CuFeS₂ (copper iron sulfide) in I4̄, +1.5% uniaxial strain along [001]
functional: DFT (PBEsol)
mean atomic volume: 17.0 Å^3/atom
observed: unstrained CuFeS2 (I-42d): volume = 18.22 Å³/atom (diffraction)

Ru-Al compound RuAl₃ in P6₃/mmc
functional: DFT (PBEsol)
second-order elastic constant C33: 298.4 GPa
second-order elastic constant C44: 61.00 GPa
polycrystalline Poisson's ratio ν (Hill average): 0.280
longitudinal sound velocity vl (polycrystalline): 7.091 km/s
S-wave velocity of the polycrystalline material: 3.921 km/s
Debye temperature derived from elastic moduli: 525.3 K